Task: estimate the r2SCAN+rVV10 result for the (131) surface plane of YWB4 in Cmmm.
Answer: work function Φ 4.1 eV

Task: estimate the r2SCAN result for La8Pt3Te5 in R-3m.
Answer: formation enthalpy -1.6 eV per atom

Q: What does HSE06 give for TiSn3O6 in R3?
A: The assured m*_DOS,h (HSE06) is 0.50 m₀.

Task: estimate the r2SCAN+U result for NiSeO4 in Cmcm.
Answer: volumetric mass density 4.77 g/cm^3
When NiSeO4 (Cmcm) is measured, the density is 4.808 g/cm³ (NiSO4 type, 298 K, X-ray density, X-ray powder diffraction).

Q: What does r2SCAN give for the (01-12) surface of ScSbS3 in R3c?
A: The E_surf is 0.4 J/m^2.

Task: estimate the r2SCAN result for TaNbMoSi6 in P2/m.
Answer: atomic volume 14 Å³ per atom

Q: What does HSE06 give for KBeAlAs2 in I-4m2?
A: The computed min. direct gap is 1.88 eV.

Q: What does r2SCAN+rVV10 give for Cs2Au2Cd in Immm?
A: The atomic volume is 33 Å³ per atom.

Task: estimate the phonons alone in PBEsol, at 300 K result for Ti2AlC MAX phase in P63/mmc.
Answer: 300 K mean free path of conduction electrons 15.8 nm

Task: estimate the r2SCAN+rVV10 result for the (100) surface of La7Te8 in Fm-3m.
Answer: E_surf 0.6 J/m^2

Task: estimate the HSE06 result for InPF6 in Pa-3.
Answer: computed band-gap energy 6.0 eV

Q: What does HSE06 give for Cs2Te3 in Immm?
A: The formation enthalpy is -0.8 eV per atom.

Task: estimate the Boltzmann equation in r2SCAN result for Gd5Y3O12 in I212121 (remark: without scattering by spins).
Answer: κ_L anisotropy (max/min) at 300 K from the r²SCAN phonon BTE 1.04, minimum principal component of κ_ph(300 K) from the BTE at the r²SCAN level 9.53 W/(m·K), BTE-calculated mean phonon thermal conductivity κ_ph at 300 K using the r²SCAN functional 9.76 W/(m·K) and r2SCAN orientationally averaged lattice thermal conductivity κ_lat for 20 nm grains at 300 K 2.5 W/(m·K)

Task: estimate the HSE06 result for AcNbO4 in P21/c.
Answer: computed min. direct gap 5.81 eV

Task: estimate the r2SCAN result for Ti3V2O6 in C2/m.
Answer: volumetric mass density 5.07 g/cm^3, energy relative to competing phases 73 meV per atom, cohesive energy per atom 6.41 eV per atom and DOS at E_F 0.04 per eV per atom

Q: What does PET-OMATPES scaled to r2SCAN, in a cluster expansion on structures that the potential relaxed and DFT didn't give for MnFeNi2B4 in Pmm2 (pair: Fe Ni)?
A: The order–disorder transition temperature from an MLIP-based cluster expansion scaled to DFT is 1010 K, the antisite fraction at 1000 K (MLIP cluster expansion scaled to DFT) is 26.5 % and the ordering energy ΔE_ord (CE of a machine-learned interatomic potential, with scaling to DFT) is 21 meV per atom.

Task: estimate the r2SCAN result for Ca3YO4 in I4/mmm.
Answer: atomic volume 14 Å³ per atom

Q: What does r2SCAN give for Os2B in P63/mmc?
A: The atomic volume is 12 Å³ per atom.

Q: What does HSE06 give for LiIn3AlP3TeS in Imm2?
A: The computed min. direct gap is 1.40 eV.

Q: What does r2SCAN give for the (20-21) surface plane of PtAg in P-6m2?
A: The E_surf is 1.4 J/m^2.

Q: What does r2SCAN give for RbHfON in Pbca?
A: The formation enthalpy is -2.0 eV per atom.

Q: What does r2SCAN give for Sc2O2S in P63/mmc?
A: The atomic volume is 14 Å³ per atom.
As measured, it has a volume of 13.43 Å³/atom (diffraction).

Q: What does HSE06 give for Zn5BeSe4Br4 in P222?
A: The atomic volume is 28 Å³ per atom.

Task: estimate the r2SCAN result for Mg3VO2N2 in R-3m.
Answer: volumetric mass density 4.13 g/cm^3, energy relative to competing phases 22 meV per atom, cohesive energy per atom 5.20 eV per atom and DOS at E_F 0.09 per eV per atom

Task: estimate the r2SCAN+rVV10 result for CsPaI6 in R-3m.
Answer: static relative permittivity 7

Task: estimate the r2SCAN result for the (310) surface plane of PbSn2O6 in Pbcn.
Answer: E_vac − E_VBM 7.4 eV

Q: What does r2SCAN give for ScZrN2 in P42/mmc?
A: The r2SCAN electron-phonon resistivity at 300 K in the lowest-resistivity direction, including any SOC correction is 11.44 μΩ-cm.

Q: What does r2SCAN give for TaO2 in Pca21?
A: The formation enthalpy is -2.7 eV per atom.

Task: estimate the rev-vdW-DF2 result for Hf2TiS6 in C2/m.
Answer: formation enthalpy -1.5 eV per atom

Task: estimate the r2SCAN result for Ca4TlPb3 in I4/mmm.
Answer: rigidity modulus 23 GPa and Young's modulus 58 GPa

Q: What does HSE06 give for calcite-type FeBO3?
A: The computed band-gap energy is 3.7 eV.

Task: estimate the r2SCAN result for CoRh3O6 in R3 (temperature: 300).
Answer: κ_L along c at 300 K (r2SCAN-BTE) 53.90 W/(m·K)